First-principles data

[r2SCAN] TaAu3Zn2 (space group P4/mmm): near-Fermi-level density of states (DOS, window half-width ≈ 0.2 eV) = 0.331 states/eV per atom, Drude plasma energy ħω_p averaged over directions = 6.797 eV, ab-plane unscreened plasma frequency = 7.482 eV, Drude plasma energy ħω_p along the c axis = 5.159 eV, directionally averaged resistivity–mean free path product = 10.17 10⁻¹⁶ Ω m², in-plane ρλ product = 8.406 10⁻¹⁶ Ω m²
[HSE12s] FeRhCoSi (space group No. 216), +2% strain along the [001] axis, no transverse cell relaxation: net magnetic moment μ = 1.50 μB/atom
[CAM-B3LYP+SOC] ordered PbS0.4Se0.6 (space group No. 139): cell volume per atom = 28.9 Å³/atom
[PET-MAD-S 1.6 (machine-learned potential)] ordered CaHf0.5Zr0.5Sb0.5P1.5 (space group No. 6), at p = 1 GPa (remark: without LO-TO splitting): highest Γ-point phonon frequency = 318 cm⁻¹
[HSE06] BaTiMnP2O (space group No. 47): net magnetic moment μ = 0.79 μB/atom
[PET-OMat-S (machine-learned potential)] Sr2TiGeO6 (space group No. 225): bulk modulus K = 168 GPa
[r2SCAN] In3BN2P2 (space group No. 115): softest optical mode frequency at q = 0 (negative if unstable) = 73.44 cm⁻¹
[r2SCAN+rVV10] L10 FeCo (space group P4/mmm): net magnetic moment μ = 2.40 μB/atom; vs measured: FeCo (Pm-3m): saturation moment per atom = 2.42 μB (ordered alloy)
[HSE06] Al2Se2Te (space group No. 109): conduction-band effective mass = 0.41 m0
[HSE06] CoFBr (space group P21/m), on the lattice of CoFCl: net magnetic moment μ = 1.00 μB/atom
[r2SCAN] InAlBP3 (space group No. 31): harmonic mean of the directional hole effective masses = 0.280 m0, isotropic shear modulus μ (Hill approximation) = 57.12 GPa, polycrystalline Young's modulus (Hill) = 142.3 GPa, ν (Hill average) = 0.246, empirically estimated Vickers hardness = 8.625 GPa
[PET-OMat-S (machine-learned potential)] ordered Sb2Se0.5Te2.5 (space group No. 12) (remark: without LO-TO splitting): highest Γ-point phonon frequency = 167 cm⁻¹
[LDA] BaZrO3 (space group No. 148) (remark: doubtful: it includes the strain energy of another functional's geometry): formation energy from the elements = -3.52 eV/atom; vs measured: BaZrO3 (Pm-3m): formation enthalpy = -1780 kJ/mol, or -3.689 eV/atom (298 K, Barin's thermochemical tables)
[LDA] Ta2WIr (space group Fm-3m): theoretical energy band gap = 0.00 eV
[r2SCAN] V8Ir (space group No. 139): cell volume per atom = 13.2 Å³/atom
[PBEsol0] ottemannite (Sn2S3) (space group Pnma), +1.5% uniaxial strain along [010], other dimensions held: theoretical direct band gap = 2.028 eV, strain energy per atom = 1.564 meV/atom, uniaxial stress (+ tensile, − compressive) = 1.398 GPa
[PET-MAD-S 1.6 (machine-learned potential)] BaSr3Cl8 (space group Pm-3m): average lattice thermal conductivity at 300 K = 1.766 W m⁻¹ K⁻¹, directionally averaged lattice thermal conductivity at 300 K without isotope scattering = 1.774 W m⁻¹ K⁻¹
[rVV10] SbP3O4F4 (space group No. 1): isotropic shear modulus μ (Hill approximation) = 7.70 GPa, polycrystalline Young's modulus (Hill) = 20.19 GPa, ν (Hill average) = 0.311
[r2SCAN] Ta4Ni7Ir (space group No. 12): theoretical energy band gap = 0.00 eV
[r2SCAN] ScIrFeGa (space group No. 216) (remark: doubtful: the run may have ended in a false, metastable or unconverged electronic or spin state; without LO-TO splitting): highest Γ-point phonon frequency = 269 cm⁻¹
[SevenNet-0 (machine-learned potential)] CdZn5S4Te2 (space group No. 156): c44 = 16.25 GPa, ν (Hill average) = 0.350, vL (polycrystal) = 4.095 km s⁻¹, vt (polycrystal) = 1.967 km s⁻¹, elastic-constant Debye temperature TD = 227.8 K
[PBEsol] Sc2Fe3Ir (space group No. 166): formation energy from the elements = -0.47 eV/atom
[r2SCAN] Ni6In2C (space group No. 225): λ = 0.277, electron mean free path at 300 K = 6.136 nm
[r2SCAN] MoZn2Al (space group No. 123): theoretical energy band gap = 0.00 eV
[PET-OMAD-S (machine-learned potential)] Al2TeSe4 (space group No. 87), under uniaxial strain of -3% in the [110] direction: cell volume per atom = 24.5 Å³/atom
[LDA] BaSn3Te4 (space group No. 221): bulk modulus K = 46 GPa
[PBEsol] Nb5Cr (space group Cmmm), -3.6% biaxial strain in the (010) plane, other dimensions held: softest optical mode frequency at q = 0 (negative if unstable) = 130.3 cm⁻¹
[PBEsol] Sr2LuPO6 (space group No. 225), starting from the Fm-3m structure: cell volume per atom = 11.6 Å³/atom
[rVV10] NiTe (space group No. 166), under uniaxial strain of -2% in the [1-100] direction: cell volume per atom = 22.0 Å³/atom; vs measured: unstrained NiTe (P63/mmc): volume = 18.15 Å³/atom (diffraction)
[r2SCAN+D3(BJ)] Ga3Al3TeSe2S3 (space group No. 157): softest optical mode frequency at q = 0 (negative if unstable) = 68.10 cm⁻¹
[r2SCAN] ordered In0.5Al0.5N (space group No. 166), biaxial ε∥ = +2.4%, (0001) plane (remark: doubtful): average lattice thermal conductivity at 300 K = 7.738 W m⁻¹ K⁻¹, phonon thermal conductivity κph in the plane normal to c at 300 K = 6.867 W m⁻¹ K⁻¹, lattice thermal conductivity κL along c at 300 K = 9.481 W m⁻¹ K⁻¹, directionally averaged lattice thermal conductivity at 300 K without isotope scattering = 7.742 W m⁻¹ K⁻¹
[MACE-MPA-0 (machine-learned potential)] Sr2IrCuC (space group No. 123): isotropic shear modulus μ (Hill approximation) = 27.01 GPa, polycrystalline Young's modulus (Hill) = 70.13 GPa, c11 = 94.90 GPa, c12 = 17.00 GPa, c13 = 17.88 GPa, c33 = 285.2 GPa